TaNbN (P3m1)
functional: DFT (PBEsol)
bulk modulus: 270 GPa

intermetallic IrNi (P-3m1, no. 164)
functional: PET-OMat-S (machine-learned potential)
bulk modulus: 257 GPa

SnSi7 (R3m)
functional: DFT (PBEsol)
bulk modulus: 82 GPa

WSi (tungsten silicide) (P-6m2, no. 187)
functional: PET-OMAD-S (machine-learned potential)
bulk modulus: 222 GPa

rock-salt YSe
functional: DFT (r2SCAN)
bulk modulus: 84 GPa
experiment: bulk modulus = 82 GPa (powder, high-pressure energy-dispersive XRD)

InGaN2 (indium gallium nitride) (P3m1, no. 156), +2.4% (0001) biaxial strain
functional: DFT (PBEsol)
bulk modulus: 134 GPa

AgCuGe2 (silver copper germanide) (P-3m1, no. 164)
functional: DFT (PBEsol)
bulk modulus: 94 GPa

YRu2Si2 (yttrium ruthenium silicide) (I4/mmm, no. 139)
functional: PET-OMAD-S (machine-learned potential)
bulk modulus: 148 GPa

AgGaTe2 (silver gallium telluride) (I-42d, no. 122)
functional: PET-OMAD-S (machine-learned potential)
bulk modulus: 46 GPa
experiment: bulk modulus = 41.2 GPa (by x-ray diffraction under pressure, on a powder)

K2IF (P4/mmm)
functional: DFT (PBEsol)
bulk modulus: 15 GPa

Si3GeO8 (Immm, no. 71)
functional: DFT (PBEsol)
bulk modulus: 275 GPa

NaCl-type ScSe
functional: DFT (PBEsol)
bulk modulus: 92 GPa

antifluorite Li2S, at 20 GPa
functional: DFT (PBE)
bulk modulus: 110 GPa
experiment: Li2S (Fm-3m) at ambient pressure: bulk modulus = 41 GPa

intermetallic CuTaW2 (P4mm, no. 99)
functional: SevenNet-0 (machine-learned potential)
bulk modulus: 224 GPa

RuSe2 (Pa-3), at 6 GPa
functional: PET-OMAD-S (machine-learned potential)
bulk modulus: 175 GPa

AlAs (aluminum arsenide)
functional: DFT-LDA
bulk modulus: 76 GPa
experiment: bulk modulus = 74 GPa (zincblende)